Simulation summary

* monoclinic InRuO4 [P21/c, #14]: DFT (r2SCAN) volume 12 Å³ per atom
* orthorhombic Mo3NiPt2 [Pmma, #51]: DFT (r2SCAN) volume 14 Å³ per atom
* Y4AgGe2Si3 [R-3m]: DFT (r2SCAN) volume 22 Å³ per atom
* Hf15Pb6C10 [P-3m1]: DFT (r2SCAN) volume 17 Å³ per atom
* ZrTa2C3 [Fddd]: DFT (r2SCAN) volume 12 Å³ per atom
* cubic Ca3Cu12MgO16 [Fm-3, #202]: hybrid DFT (HSE06) volume 11 Å³ per atom
* rhombohedral Ba8Ta16O24(PTeO3)(PO4)15 [R3, #146]: DFT (r2SCAN) volume 14 Å³ per atom
* tetragonal AlSi2As [I-42d, #122]: DFT (r2SCAN) volume 22 Å³ per atom
* orthorhombic TiRu4Ta3O16 [Pmm2, #25]: DFT (r2SCAN) volume 11 Å³ per atom
* InGa3Ge2S2 [C2]: DFT (r2SCAN) volume 23 Å³ per atom
* hexagonal KZr3O2N2 [P63mc, #186]: DFT (PBEsol) volume 13 Å³ per atom
* monoclinic Na4MgAl2SnO8 [C2, #5]: DFT (r2SCAN) volume 10 Å³ per atom
* Cs12LiAg5BiTa5Te20Se4 [F222]: r2SCAN+rVV10 volume 39 Å³ per atom
* Ag7S4 [P21]: DFT (r2SCAN) volume 20 Å³ per atom
* orthorhombic CaMn2O4 [Fdd2, #43]: r2SCAN+U volume 12 Å³ per atom; vs experiment: CaMn2O4 (Pbcm): volume 10.82 Å³/atom (20 K, diffraction)
* rhombohedral tungsten(IV) telluride [R3m, #160]: r2SCAN+rVV10 volume 26 Å³ per atom
* tetragonal RbIn31 [I4/mmm, #139]: DFT (PBEsol) volume 26 Å³ per atom
* trigonal Zr16Te31 [P3m1, #156]: DFT (r2SCAN) volume 33 Å³ per atom
* orthorhombic Ti2WN4 [Cmmm, #65]: DFT (r2SCAN) volume 11 Å³ per atom
* hexagonal Tc3Co [P63/mmc, #194]: DFT (r2SCAN) volume 13 Å³ per atom
* hexagonal Mn5Si3B [P-62m, #189]: DFT (r2SCAN) volume 11 Å³ per atom
* tetragonal Co2Ni8OsPt9 [I4/m, #87]: DFT (r2SCAN) volume 13 Å³ per atom
* Ba4Sr4Y4Al3SiO17N2F [P1]: DFT (r2SCAN) volume 14 Å³ per atom
* cubic LiSr4B3N6 [Im-3m, #229]: r2SCAN+rVV10 volume 15 Å³ per atom; vs experiment: volume 14.80 Å³/atom (diffraction)
* monoclinic Hg2Al4SnSiAs8 [C2, #5]: r2SCAN+rVV10 volume 24 Å³ per atom
* hexagonal InV3O9 [P-6c2, #188]: DFT (r2SCAN) volume 19 Å³ per atom
* monoclinic Zr6In2C3Bi4 [C2/m, #12]: DFT (r2SCAN) volume 22 Å³ per atom
* rhombohedral LuGeSe3 [R-3, #148]: HSE06+D3 volume 25 Å³ per atom
* Ba3Sr2Sn4O13 [Cmcm]: r2SCAN+rVV10 volume 14 Å³ per atom
* CsIr2Al9 [P6/mmm]: BEEF-vdW volume 20 Å³ per atom
* CsAg2I3 [Pnma]: DFT (r2SCAN) volume 41 Å³ per atom; vs experiment: volume 39.52 Å³/atom (diffraction)
* SnMo2O8 [P-3m1]: hybrid DFT (HSE06) volume 17 Å³ per atom